The neutral Pd_Al defect in Ta2PdAl3 (P63/mmc, hexagonal) (supercell of 36 atoms) was studied in r²SCAN+SOC, where its near-Fermi-level density of states (DOS, window half-width ≈ 0.4 eV) equals 0.470 states/eV per atom.
A neutral H interstitial in Y2Co4Si3P (P4mm) (40-atom cell) was studied in DFT-PBEsol, where its near-Fermi-level density of states (DOS, window half-width ≈ 0.4 eV) equals 0.613 states/eV per atom, its total spin magnetic moment of the cell equals 2.861 μ_B and its max. atomic spin moment ms equals 0.390 μ_B.
V4Cr3Ru (Pmmm) was studied in DFT-r2SCAN, where its near-Fermi-level density of states (DOS, window half-width ≈ 0.4 eV) equals 0.652 states/eV per atom.
Within vdW-DF-cx, the neutral Vac_Sr defect in SrMg8Zn4 (I4/mmm, tetragonal) (supercell of 52 atoms) is found to have a near-Fermi-level density of states (DOS, window half-width ≈ 0.4 eV) of 0.402 states/eV per atom.
Pt3AuSb8 (R-3, rhombohedral) was studied in DFT-PBEsol, where its near-Fermi-level density of states (DOS, window half-width ≈ 0.4 eV) equals 0.308 states/eV per atom, its VRH shear modulus G equals 51.66 GPa, its Hill Young's modulus EH equals 134.0 GPa, its C11 equals 173.3 GPa, its C12 equals 71.92 GPa and its C13 equals 82.79 GPa.
Within DFT-HSE06, the neutral Vac_Mo defect in Mo2P3 (P-6m2, hexagonal) (supercell of 35 atoms) is found to have a near-Fermi-level density of states (DOS, window half-width ≈ 0.4 eV) of 0.221 states/eV per atom.
The Ir_Pd defect in MgPdNiO4 (Imma, orthorhombic) (1/4 substitution) was studied in BLYP, where its near-Fermi-level density of states (DOS, window half-width ≈ 0.4 eV) equals 0.337 states/eV per atom, its electron spin polarization in an energy window around EF equals 33.07 %, its total spin magnetic moment of the cell equals 6.685 μ_B and its max. atomic spin moment ms equals 1.398 μ_B.
Within DFT-HSE06, the Zn_Ga defect in TiPt2Ga (Pmmn, orthorhombic) (1/8 substitution) is found to have a near-Fermi-level density of states (DOS, window half-width ≈ 0.4 eV) of 0.384 states/eV per atom.
Within vdW-DF2, Co2FeSi (Fm-3m) is found to have a near-Fermi-level density of states (DOS, window half-width ≈ 0.4 eV) of 1.200 states/eV per atom, an electron spin polarization in an energy window around EF of -66.92 % and a max. atomic spin moment ms of 2.740 μ_B. As measured, it has an ordered moment of 2.6 μB (L2_1 full Heusler, for Fe, 300 K, XMCD at L2).
Ge substituting for Ga in Ba3Zn4Ga2 (C2/m) (25% Ge) was studied in r²SCAN+D3(BJ)+SOC, where its near-Fermi-level density of states (DOS, window half-width ≈ 0.4 eV) equals 0.734 states/eV per atom.
Within DFT-PBEsol, Ir substituting for Co (site 1 of 3) in Rh2Co5 (R-3m) (5% Ir) is found to have a near-Fermi-level density of states (DOS, window half-width ≈ 0.4 eV) of 1.312 states/eV per atom, an electron spin polarization in an energy window around EF of -28.56 %, a total spin magnetic moment of the cell of 35.02 μ_B and a max. atomic spin moment ms of 1.813 μ_B.
Within DFT-HSE06, a neutral Mg vacancy (4-fold site) in MgV2O4 (R3m) (28-atom cell) (remark: doubtful: the run may have ended in a false, metastable or unconverged electronic or spin state) is found to have a near-Fermi-level density of states (DOS, window half-width ≈ 0.4 eV) of 0.137 states/eV per atom.
The Ag_Ru defect (site 11 of 11) in Ru11Rh3 (P3m1, trigonal) (x_Ag = 9.09%) was studied in DFT-HSE06, where its near-Fermi-level density of states (DOS, window half-width ≈ 0.4 eV) equals 0.687 states/eV per atom.
Within DFT (LDA), TaSn3TeS5Se2 (Pm, monoclinic) is found to have a near-Fermi-level density of states (DOS, window half-width ≈ 0.4 eV) of 0.229 states/eV per atom.
Within r²SCAN+SOC, Mg2Zr4In9Pb (P1) (far pair) is found to have a near-Fermi-level density of states (DOS, window half-width ≈ 0.4 eV) of 0.457 states/eV per atom.
Within HSE12s, ScZrAl (I4mm, tetragonal) is found to have a near-Fermi-level density of states (DOS, window half-width ≈ 0.4 eV) of 0.588 states/eV per atom.
Within DFT-PBEsol, O substituting for N (site 3 of 3) in Ti2HfCN2 (P-3m1) (1 in 16) is found to have a near-Fermi-level density of states (DOS, window half-width ≈ 0.4 eV) of 0.336 states/eV per atom.
Within DFT-r2SCAN, the Sc_U defect (site 1 of 4) in U4B3C5 (Pmm2, orthorhombic) (x_Sc = 25%) is found to have a near-Fermi-level density of states (DOS, window half-width ≈ 0.4 eV) of 0.827 states/eV per atom.
Hf3V2Se9Te (P3m1, trigonal) was studied in rVV10 (remark: doubtful), where its near-Fermi-level density of states (DOS, window half-width ≈ 0.4 eV) equals 0.434 states/eV per atom and its electron spin polarization in an energy window around EF equals 64.37 %.
The neutral Ni_Ir defect in HfIrRhNi (Pmmm, orthorhombic) (supercell of 32 atoms) was studied in DFT-PBEsol, where its near-Fermi-level density of states (DOS, window half-width ≈ 0.4 eV) equals 0.869 states/eV per atom.
A neutral H interstitial in BaPdN (P42/mmc) (24-atom cell) was studied in DFT (LDA), where its near-Fermi-level density of states (DOS, window half-width ≈ 0.4 eV) equals 0.447 states/eV per atom.
MoPd7 (Fmmm, orthorhombic) was studied in r²SCAN+SOC, where its near-Fermi-level density of states (DOS, window half-width ≈ 0.4 eV) equals 0.928 states/eV per atom.
Within r²SCAN+D3(BJ), the Ti_Zr defect in ScZrGa4 (F-43m, cubic) (1/4 substitution) is found to have a near-Fermi-level density of states (DOS, window half-width ≈ 0.4 eV) of 0.393 states/eV per atom.
The Ir_In defect (6-fold site) in In3Se4 (R-3m, rhombohedral) (1/12 substitution) was studied in MS0, where its near-Fermi-level density of states (DOS, window half-width ≈ 0.4 eV) equals 0.218 states/eV per atom.
Within DFT-HSE06, the Ti_Hf defect (15-fold site) in Hf5Ge3 (P63/mcm, hexagonal) (1/20 substitution) is found to have a near-Fermi-level density of states (DOS, window half-width ≈ 0.4 eV) of 0.379 states/eV per atom.
Within rVV10, the neutral Vac_Te defect (site 1 of 5) in PtSeTe (P3m1, trigonal) (supercell of 45 atoms) is found to have a near-Fermi-level density of states (DOS, window half-width ≈ 0.4 eV) of 0.400 states/eV per atom.
Ti4Nb4Rh (I4/mmm, tetragonal) was studied in r²SCAN+SOC, where its near-Fermi-level density of states (DOS, window half-width ≈ 0.4 eV) equals 1.284 states/eV per atom.
Fe2C (Pbcm, orthorhombic) was studied in DFT-r2SCAN, where its near-Fermi-level density of states (DOS, window half-width ≈ 0.4 eV) equals 0.552 states/eV per atom, its electron spin polarization in an energy window around EF equals -46.04 % and its max. atomic spin moment ms equals 2.562 μ_B.
CrRu3 (Imm2, orthorhombic) was studied in DFT-PBEsol, where its near-Fermi-level density of states (DOS, window half-width ≈ 0.4 eV) equals 0.957 states/eV per atom.
Within optB88-vdW, AuTlSb (Pna21) is found to have a near-Fermi-level density of states (DOS, window half-width ≈ 0.4 eV) of 0.315 states/eV per atom.
A neutral vanadium antisite on the tungsten site in V2W (Fd-3m, cubic) (supercell of 24 atoms) was studied in DFT-r2SCAN, where its near-Fermi-level density of states (DOS, window half-width ≈ 0.4 eV) equals 0.529 states/eV per atom.
Within DFT-PBEsol, Ti substituting for Ta in TaNb4 (I4/m) (1 in 5) is found to have a near-Fermi-level density of states (DOS, window half-width ≈ 0.4 eV) of 1.401 states/eV per atom.